We ran HSE06+BSE on TaSr₄SbN₂O₆ (space group Amm2, no. 38) and found that its binding energy of the lowest direct exciton is 0.479 eV, its energy of the lowest bright exciton is 3.566 eV, its reflectance at 589 nm is 13.46 % and its refractive index at 589 nm is 2.159.
We ran HSE06+BSE on XeF₂ (xenon(II) fluoride) (space group I4/mmm, no. 139) (uniaxially strained by -1.5% along [001]) and found that its binding energy of the lowest direct exciton is 3.485 eV and its energy of the lowest bright exciton is 2.795 eV.
When RbCs₂AsF₆ (space group Fm-3m, no. 225) is calculated with G0W0+BSE, the binding energy of the lowest direct exciton is 1.711 eV, the energy of the lowest bright exciton is 4.778 eV, the onset of strong absorption (10 per μm) is 4.584 eV, the reflectance at 589 nm is 5.592 % and the refractive index at 589 nm is 1.619.
We ran G0W0+BSE on ZrAs₂O₆F₂ (space group P-3m1, no. 164) and found that its binding energy of the lowest direct exciton is 1.319 eV, its energy of the lowest bright exciton is 6.568 eV and its refractive index at 589 nm with excitons is 1.696.
We ran HSE06+BSE on CCl3F3Ge (space group C2/m) and found that its binding energy of the lowest direct exciton is 3.027 eV, its energy of the lowest bright exciton is 3.920 eV and its refractive index at 589 nm with excitons is 1.624.
When CuBa₂O₂F (space group R-3m, no. 166) is calculated with HSE06+BSE, the binding energy of the lowest direct exciton is 1.389 eV, the energy of the lowest bright exciton is 2.791 eV and the refractive index at 589 nm with excitons is 1.989.
When CClN (space group R3m, no. 160) is calculated with HSE06+BSE, the binding energy of the lowest direct exciton is 3.865 eV, the energy of the lowest bright exciton is 4.597 eV and the refractive index at 589 nm with excitons is 1.719.
When K6OSe2 (space group P-3m1) is calculated with HSE06+BSE, the binding energy of the lowest direct exciton is 0.686 eV and the energy of the lowest bright exciton is 2.020 eV.
We ran HSE06+BSE on Ta₂O₅ (ditantalum pentoxide) (space group C2/m, no. 12) (-0.75% (010) biaxial strain) and found that its binding energy of the lowest direct exciton is 0.755 eV, its energy of the lowest bright exciton is 4.116 eV and its refractive index at 589 nm with excitons is 2.073. As measured, unstrained Ta2O5 (phase not stated) has a refractive index of 2.28 (at 400 nm).
When GaCl₃ (gallium chloride) (space group P-1, no. 2) (P = 2 GPa) is calculated with HSE06+BSE, the binding energy of the lowest direct exciton is 1.208 eV, the energy of the lowest bright exciton is 3.826 eV and the refractive index at 589 nm with excitons is 1.948.
We ran HSE06+BSE on HfInNaF₆ (space group P312, no. 149) (+2% (10-10) biaxial strain) and found that its binding energy of the lowest direct exciton is 1.282 eV, its energy of the lowest bright exciton is 4.378 eV and its refractive index at 589 nm with excitons is 1.742.
When double perovskite AgScCs₂Br₆ is calculated with HSE06+BSE, the binding energy of the lowest direct exciton is 1.042 eV, the energy of the lowest bright exciton is 3.371 eV and the refractive index at 589 nm with excitons is 2.070.
When Ba₂AlNbO₆ (barium aluminum niobate) (space group Fm-3m, no. 225) (+1% (111) biaxial strain) is calculated with HSE06+BSE, the binding energy of the lowest direct exciton is 0.757 eV and the refractive index at 589 nm with excitons is 2.253.
We ran HSE06+BSE on CSe₂ (carbon diselenide) (space group P4₂/mnm, no. 136) and found that its binding energy of the lowest direct exciton is 2.216 eV and its energy of the lowest bright exciton is 2.609 eV.
We ran HSE06+BSE on tetragonal scheelite bismuth vanadium tetraoxide (space group I4₁/a, no. 88) and found that its binding energy of the lowest direct exciton is 0.342 eV, its energy of the lowest bright exciton is 3.126 eV and its refractive index at 589 nm with excitons is 2.713. Experiment gives BiVO4 (phase not stated) a refractive index of 2.45 (single crystal, at 670 nm, mean refractive index).
We ran G0W0+BSE on MgSnF6 (space group R-3) (at 10 GPa) and found that its binding energy of the lowest direct exciton is 2.248 eV, its energy of the lowest bright exciton is 7.980 eV and its refractive index at 589 nm with excitons is 1.448.
When scheelite-type strontium tungsten oxide (applied [001]–[100] shear of +1.5%) is calculated with G0W0+BSE, the binding energy of the lowest direct exciton is 1.807 eV, the energy of the lowest bright exciton is 5.660 eV and the refractive index at 589 nm with excitons is 1.873. In the lab, unstrained SrWO4 (I41/a) shows a refractive index of 1.8618 (at 589 nm, in the basal plane).
When Mg2Ta2O7 (space group C2/m) (-1.5% uniaxial strain along [100], other dimensions held) is calculated with HSE06+BSE, the binding energy of the lowest direct exciton is 1.119 eV, the energy of the lowest bright exciton is 4.394 eV, the onset of strong absorption (10 per μm) is 4.530 eV, the reflectance at 589 nm is 10.84 % and the refractive index at 589 nm is 1.982.
We ran HSE06+BSE on ferroelectric orthorhombic hafnium(IV) oxide (applied [010]–[001] shear of +3.38%) and found that its binding energy of the lowest direct exciton is 0.599 eV, its energy of the lowest bright exciton is 5.735 eV and its refractive index at 589 nm with excitons is 2.247. Experiment gives unstrained HfO2 (phase not stated) a refractive index of 1.95 (infrared).
We ran G0W0+BSE on Cl (elemental chlorine) (space group Cmce, no. 64) and found that its binding energy of the lowest direct exciton is 2.262 eV and its energy of the lowest bright exciton is 4.244 eV.
When C2H6N10O2 (space group P-1) (at 4.5 GPa) is calculated with G0W0+BSE, the binding energy of the lowest direct exciton is 1.279 eV, the energy of the lowest bright exciton is 4.969 eV and the refractive index at 589 nm with excitons is 1.854.
We ran HSE06+BSE on orthorhombic SiS2 (space group Ibam) and found that its binding energy of the lowest direct exciton is 1.295 eV, its reflectance at 589 nm is 13.20 % and its refractive index at 589 nm is 2.142.
We ran HSE06+BSE on C (carbon) (space group C2/m, no. 12) (+1% [100] uniaxial strain, lateral dimensions fixed) and found that its binding energy of the lowest direct exciton is 0.362 eV and its refractive index at 589 nm with excitons is 2.461. Experiment gives unstrained C (Fd-3m) an exciton binding of 0.08 eV. Experiment gives unstrained C (diamond, Fd-3m) a refractive index of 2.417 (visible light).
We ran HSE06+BSE on SrGeSb2O8 (space group C2/m) and found that its binding energy of the lowest direct exciton is 0.752 eV, its energy of the lowest bright exciton is 2.967 eV and its refractive index at 589 nm with excitons is 2.019.